Crystal & Space group & Method & Remark & Result & observed \\
\hline
RaPrCuS$_3$ & Cmcm, #63 & HSE06 & 4f levels left out & theoretical minimum direct energy gap 2.34 eV & - \\
BaHfS$_3$ & Pnma, #62 & HSE06 & - & theoretical minimum direct energy gap 2.03 eV & - \\
(H$_3$O)NO$_3$ & R3, #146 & HSE06 & - & theoretical minimum direct energy gap 5.89 eV & - \\
Pb$_2$BiMgTiNbO$_9$ & P3c1, #158 & HSE06 & - & theoretical minimum direct energy gap 4.14 eV; theoretical E$_{gap}$ with SO coupling 3.82 eV; mass per unit volume 7.90 g/cm³; decomposition energy (negative if stable) 30 meV per atom & - \\
BaTa$_6$O$_{16}$ & Amm2, #38 & r2SCANh & - & theoretical minimum direct energy gap 4.33 eV; theoretical E$_{gap}$ with SO coupling 3.56 eV; mass per unit volume 8.19 g/cm³; decomposition energy (negative if stable) 6 meV per atom & - \\
HgS & P3$_1$21, #152 & HSE06 & - & theoretical minimum direct energy gap 2.91 eV; mass per unit volume 7.08 g/cm³; decomposition energy (negative if stable) -131 meV per atom & band gap 2.1 eV (cinnabar (alpha), direct), density 8.12 g/cm³ (cinnabar, 293 K) \\
Mo$_2$P$_4$O$_{15}$ & P2$_1$, #4 & r2SCAN+U & - & theoretical minimum direct energy gap 2.90 eV & - \\
double perovskite Pr$_2$CoTiO$_6$ & - & r2SCAN+U & 4f levels left out & theoretical minimum direct energy gap 3.00 eV & - \\
Tl$_2$NiMnO$_6$ & P2$_1$/c, #14 & r2SCANh & - & theoretical minimum direct energy gap 1.61 eV; mass per unit volume 9.50 g/cm³; decomposition energy (negative if stable) 30 meV per atom & - \\
CuAlGe$_2$Si$_4$As$_4$ & C222, #21 & HSE06 & - & theoretical minimum direct energy gap 0.40 eV; mass per unit volume 4.21 g/cm³ & - \\
ordered In$_{0.5}$Ga$_{0.5}$O & I4/mcm, #140 & HSE06+D3 & - & theoretical minimum direct energy gap 1.25 eV; theoretical E$_{gap}$ with SO coupling 1.21 eV; mass per unit volume 6.19 g/cm³; decomposition energy (negative if stable) 254 meV per atom & - \\
MgIn3GeP5 & C2221 & HSE06 & - & theoretical minimum direct energy gap 1.80 eV; theoretical E$_{gap}$ with SO coupling 1.77 eV; mass per unit volume 4.09 g/cm³; decomposition energy (negative if stable) 12 meV per atom & - \\
ordered Ga$_{0.5}$Al$_{0.5}$N & Pmc2$_1$, #26 & HSE06 & - & theoretical minimum direct energy gap 4.42 eV; theoretical E$_{gap}$ with SO coupling 4.41 eV & - \\
GaOCl & Pbca, #61 & HSE06 & - & theoretical minimum direct energy gap 4.35 eV; mass per unit volume 3.00 g/cm³; decomposition energy (negative if stable) -28 meV per atom & - \\
α-GdB$_3$O$_6$ & - & HSE06 & - & theoretical minimum direct energy gap 7.53 eV & - \\
NaVO$_3$ & Cc, #9 & HSE06 & - & theoretical minimum direct energy gap 3.13 eV & NaVO3 (C2/c): band gap 3.1 eV (powder, 295 K, diffuse reflectance) \\
Mg$_2$CdAs$_2$ & I4$_1$/acd, #142 & HSE06 & - & theoretical minimum direct energy gap 1.36 eV & - \\
Dy$_9$S$_8$F$_{11}$ & Imm2, #44 & HSE06 & 4f levels left out & theoretical minimum direct energy gap 2.18 eV & - \\
CaCN$_2$ & R$\bar{3}$m, #166 & r2SCANh & - & theoretical minimum direct energy gap 5.50 eV; mass per unit volume 2.30 g/cm³ & density 2.3 g/cm³ (given as specific gravity) \\
Ga$_8$Sn$_3$Te$_{17}$ & Pm, #6 & HSE06 & - & theoretical minimum direct energy gap 0.75 eV; theoretical E$_{gap}$ with SO coupling 0.59 eV & - \\
Si$_2$ON$_2$ & Aea2, #41 & HSE06 & - & theoretical minimum direct energy gap 6.93 eV & - \\
SrAg$_2$SiSe$_4$ & I$\bar{4}$2m, #121 & revTPSS & - & theoretical minimum direct energy gap 0.89 eV & - \\
MgAs2 & I4122 & HSE06 & - & theoretical minimum direct energy gap 1.50 eV & - \\
CaTiTa3V2Co2Ru4Sb7 & R3m & HSE06 & - & theoretical minimum direct energy gap 1.14 eV & - \\
Cd2SbAs & Pca21 & HSE06 & - & theoretical minimum direct energy gap 0.70 eV & - \\
SnSi4N6 & P21/m & r2SCAN & - & theoretical minimum direct energy gap 1.84 eV & - \\
Mg2CdV2O8 & P21/c & HSE06 & - & theoretical minimum direct energy gap 4.32 eV & - \\
TiGeO$_4$ & Pmmm, #47 & HSE06 & - & theoretical minimum direct energy gap 3.11 eV; theoretical E$_{gap}$ with SO coupling 3.11 eV & - \\
Ba2C3 & C2/m & r2SCAN & - & theoretical minimum direct energy gap 0.54 eV & - \\
RbBaTiNbO6 & R3m & HSE06 & - & theoretical minimum direct energy gap 3.92 eV; theoretical E$_{gap}$ with SO coupling 3.90 eV & - \\
Ag$_3$Au$_5$S$_4$ & R$\bar{3}$m, #166 & HSE06 & - & theoretical minimum direct energy gap 1.50 eV & - \\
CaSiAs$_2$ & I$\bar{4}$2d, #122 & r2SCAN & - & theoretical minimum direct energy gap 1.80 eV & - \\